Simulation summary

According to HSE06 hybrid DFT, InGa2Sn in Fm-3m has a formation energy per atom of 0.14 eV per atom. According to DFT-LDA, V2Pd in P4/nmm (pressure: 6 GPa) has a DOS within ~0.2 eV of EF of 0.829 states/eV per atom. At the DFT-LDA level, YNiCu in P-6m2 shows a formation energy per atom of -0.31 eV per atom. At the MACE-MPA-0 (machine-learned potential) level, LaInSeS in Pm shows a volume per atom of 26.0 A^3/atom. At the r2SCAN+D3(BJ) level, NbTaS3Te in P3m1 (at the lattice parameters of NbVS3Te) shows a lowest zone-center optical phonon frequency (negative if imaginary) of 24.75 1/cm. At the DFT (PBEsol) level, SrGa2B2N in I4/mmm shows a DOS within ~0.2 eV of EF of 0.203 states/eV per atom, a direction-averaged Drude plasma frequency of 5.739 eV, a ħω_p,ab of 5.650 eV, an ωp ∥ c of 5.913 eV, a direction-averaged resistivity scaling figure of merit (ρ0λ) of 13.91 10⁻¹⁶ Ω m² and a resistivity–mean free path product in the basal plane of 15.15 10⁻¹⁶ Ω m². At the r2SCAN meta-GGA level, ordered AlP0.6Sb0.4 in R3m shows a volume per atom of 23.9 A^3/atom. At the MACE-MPA-0 (machine-learned potential) level, Mg2Ta2O7 in C2/m shows a bulk modulus B0 of 104 GPa. At the PET-OMat-S (machine-learned potential) level, In2AuSn2 in P3m1 shows a lowest zone-center optical phonon frequency (negative if imaginary) of 44.32 1/cm. According to DFT (PBEsol), Ga2AlP2As in I-4m2 (remark: doubtful) has an average electron effective mass of 0.36 m_0. At the HSE06 hybrid DFT level, SrAg6F8 in R-3 (-1.5% uniaxial strain along [1-100]) shows a calculated band gap of 2.27 eV. At the HSE06 hybrid DFT level, Ti4Fe in I4/m shows a DOS within ~0.2 eV of EF of 0.858 states/eV per atom. In experiments on NaInS2 (R-3m), the volume is 20.76 Å³/atom (diffraction). According to PET-MAD-S 1.6 (machine-learned potential), NaInS2 in R3m has a volume per atom of 21.4 A^3/atom. According to DFT (PBEsol), Rb2TeS2 in Cmc21 (+2% equibiaxial strain in (001)) has a volume per atom of 31.7 A^3/atom. At the HSE06 hybrid DFT level, SrInP in P3m1 shows a calculated band gap of 0.89 eV. According to PET-OMat-S+D3(BJ) (machine-learned potential), Ba4Li3AgAs4 in Imm2 has a bulk modulus B0 of 42 GPa. Experimentally, GaAs (F-43m) has a thermal conductivity of 0.46 W/(cm K) (300 K) and a thermal conductivity of 0.46 W/(cm K) (high resistivity). Experimentally, GaAs (zincblende, F-43m) has a thermal conductivity of 0.44 W/(cm K), or 44 W/(m K) (300 K). At the r2SCAN meta-GGA level, gallium arsenide in P42/mnm shows a lowest zone-center optical phonon frequency (negative if imaginary) of 20.19 1/cm, an average κL at 300 K of 22.24 W/mK, a phonon thermal conductivity perpendicular to the c-axis at 300 K of 19.23 W/mK, a c-axis lattice thermal conductivity at 300 K of 28.28 W/mK and an average κL at 300 K (isotopically pure) of 22.65 W/mK. According to TM, CTiV in P3m1 (3/3 SL) (remark: doubtful: the cell isn't fully relaxed) has a volume per atom of 11.8 A^3/atom. At the DFT (PBEsol) level, ZrNb5C6 in P4/mmm shows a bulk modulus B0 of 305 GPa. At the PET-OMAD-S (machine-learned potential) level, 15R-zinc sulfide (-0.8% equibiaxial strain in (0001)) shows an E_strain of 1.240 meV atom⁻¹ and an average of the two in-plane principal stresses (tension taken as positive) of -1.306 GPa. According to HSE06 hybrid DFT, KAgCdSeS in P-1 has a volume per atom of 29.3 A^3/atom. According to GLLB-SC, Sr2CN2F2 in P-3m1 has a calculated Eg (direct) of 7.344 eV. According to OFR2, Fr2LuAgI2Br4 in I4/mmm has a volume per atom of 36.4 A^3/atom. At the DFT-LDA level, Ga2Se2S in Cm shows a calculated band gap of 0.47 eV. At the SG4 level, YCoGa2 in Cmcm shows a DOS within ~0.2 eV of EF of 0.818 states/eV per atom. At the PET-OMat-S (machine-learned potential) level, ordered In0.8Al0.2As in I-4 (remark: without LO-TO splitting) shows a highest-frequency Γ mode without LO–TO splitting of 317 1/cm. According to r2SCAN meta-GGA, IrSiSe in P21/c has a formation energy per atom of -0.64 eV per atom. According to HSE03+SOC, HfIr2Ga in I4/mmm (-1.6% equibiaxial strain in (001)) has a calculated band gap of 0.00 eV. According to r2SCAN meta-GGA, Na4BaP2 in R-3m has an orientationally averaged effective hole mass (harmonic average) of 0.792 m_0. According to SevenNet-0 (machine-learned potential), CdBe3S4 in R3m (pressure: 0.5 GPa) (remark: without LO-TO splitting) has a highest-frequency Γ mode without LO–TO splitting of 639 1/cm. According to DFT (PBEsol), ordered Zr0.5Hf0.5Zn2 in F-43m (at the lattice parameters of ZrTiZn4) has a DOS within ~0.2 eV of EF of 1.163 states/eV per atom. At the DFT (PBEsol) level, SrCaZnBi2 in Cmc21 shows a G_VRH of 22.16 GPa, a Young's modulus (Voigt–Reuss–Hill average) of 55.12 GPa, a highest Γ-point phonon frequency of the simulation cell of 224.3 1/cm, a ν (Hill average) of 0.244, a longitudinal sound speed in the polycrystalline material of 3.121 km s⁻¹ and a transverse sound velocity vt of the polycrystalline aggregate of 1.817 km s⁻¹.